Calculated properties

formula & space group & system & functional & remark & result & experiment \\
\hline
PdCo2Pt3Ni2 & P4mm & - & EAM (force field) & without LO-TO splitting & highest optical phonon frequency at Γ 250 cm^-1 & - \\
trigonal titanium tin sulfide TiSn$_2$S$_6$ & P-3m1 & +1.2% biaxial strain in the (0001) plane & PBE+D3(BJ) & doubtful & electron band mass 1.04 m₀ & - \\
Na2SrGeI6 & P4/mmm & at 1.5 GPa & PET-OMat-S (machine-learned potential) & - & average volume per atom 44.1 Å³/atom & - \\
ordered W$_{0.5}$Mo$_{0.5}$S$_2$ & - & nanosheet, -1% uniaxial strain along a shortest lattice vector & HSE06@PBE & - & ionisation energy 5.97 eV & - \\
cubic titanium cobalt germanide Ti$_4$Co$_7$Ge$_6$ & Im-3m & +2% uniaxial strain along [111] & PET-MAD-S 1.6 (machine-learned potential) & - & strain-induced change in total energy 4.215 meV atom⁻¹; uniaxial stress (tension positive) 5.160 GPa & - \\
trigonal cadmium zinc selenide Cd$_5$ZnSe$_6$ & P-3m1 & - & PBE+D3 & - & average volume per atom 22.5 Å³/atom & - \\
rhombohedral ordered Ga$_{0.5}$Al$_{0.5}$As$_{0.5}$Sb$_{0.5}$ & R3m & - & PET-OMAD-S (machine-learned potential) & - & elastic tensor component C$_{44}$ 28.12 GPa; ν (Hill average) 0.264; hardness (Vickers, empirical estimate) 4.588 GPa; polycrystalline longitudinal sound velocity 4.494 km/s; isotropic aggregate V$_S$ 2.544 km/s; Debye characteristic temperature from elastic data 284.5 K & - \\
monoclinic sodium vanadium oxide NaVO$_2$ & C2/m & - & vdW-DF & - & net magnetization 0.00 μB per atom & - \\
hexagonal Ta-W-Ni compound TaWNi$_6$ & P-6m2 & -1.6% biaxial strain in the (0001) plane & PET-OMat-S (machine-learned potential) & - & average volume per atom 11.8 Å³/atom & - \\
rock-salt magnesium selenide & - & +1.5% uniaxial strain along [110] & GW (G0W0 from PBE) & - & calculated lowest direct bandgap 3.466 eV & unstrained MgSe (zinc blende, F-43m): band gap = 4.05 eV (300 K) \\
trigonal MnMoPAs & P3m1 & - & WC & not the ground state & net magnetization 0.44 μB per atom & - \\
rhombohedral CsTe$_2$Se$_6$ & R-3m & - & PET-MAD-S 1.6 (machine-learned potential) & - & average volume per atom 35.6 Å³/atom & - \\
cubic dicopper telluride & - & at 9 GPa & DFT-PBE & - & a-axis lattice constant 5.973 Å; crystallographic density D$_x$ 7.939 g/cm^3; nearest-neighbor distance averaged over all atoms 2.586 Å; distance from copper to the closest atom in its first coordination shell 2.586 Å; maximum distance from Cu to its first-shell neighbors 2.586 Å; relative volume change -9.476 % & Cu2Te (cubic f.c., Fm-3m) at ambient pressure: a = 6.03 Å; Cu2Te (phase not stated) at ambient pressure: density = 7.27 g/cm³ \\
trigonal Co-Pd-Cu compound CoPdCu & P-3m1 & +1.5% biaxial strain in the (0001) plane, other dimensions held & DFT-PBE & - & DOS near E$_F$ (about ±0.2 eV) 0.975 states/eV per atom; spin polarization around the Fermi energy -64.77 %; maximum local spin moment 1.788 μB & - \\
orthorhombic platinum monogermanide & - & +1.5% biaxial strain in the (001) plane & PET-OMat-S (machine-learned potential) & - & average volume per atom 17.0 Å³/atom & unstrained PtGe (Pnma): volume = 16.14 Å³/atom (diffraction) \\
arsenious sulfide (As$_2$S$_3$) & - & nanosheet, +2% uniaxial strain in its plane, at right angles to a shortest lattice vector, other dimensions held & SCAN & - & ionisation energy 6.08 eV & - \\
hexagonal tantalum monophosphide (TaP) & P-6m2 & on the lattice of MoP & PBE+rVV10L & - & DOS(E$_F$) 0.147 states/eV per atom & - \\
orthorhombic cadmium mercury selenide CdHg$_2$Se$_3$ & Imm2 & - & Stillinger-Weber (force field) & - & wavenumber of the lowest-lying optical phonon at the Brillouin zone centre (negative if imaginary) 58.39 cm^-1 & - \\
tetragonal tantalum vanadium carbide TaVC$_2$ & P4/mmm & - & DFT-PBEsol & - & average volume per atom 10.0 Å³/atom & - \\
trigonal GeBi$_4$Te$_7$ & P-3m1 & at 3 GPa & DFT (LDA) & - & orientationally averaged effective hole mass (harmonic average) 0.041 m₀ & - \\
α-SnSe & Pnma & +1% uniaxial strain along [100] & rev-vdW-DF2 & - & strain-induced change in total energy 0.430 meV atom⁻¹; uniaxial stress (tension positive) 0.533 GPa & - \\
trigonal ordered Ge$_{0.75}$Si$_{0.25}$ & P3m1 & -1.5% uniaxial strain along [0001], other dimensions held & GFN1-xTB (tight binding) & doubtful: so small a gap may close between the k-points & calculated band gap E$_g$ 0.10 eV & - \\
trigonal lead mercury selenide PbHg$_5$Se$_6$ & P3m1 & - & DFT-PBE & - & average volume per atom 32.4 Å³/atom & - \\
monoclinic sodium manganese tin telluride Na$_2$MnSnTe$_4$ & Cm & +5.4% shear strain between [010] and [100] & MACE-MPA-0 (machine-learned potential) & - & strain-induced change in total energy 1.671 meV atom⁻¹; shearing stress (τ) 0.316 GPa & - \\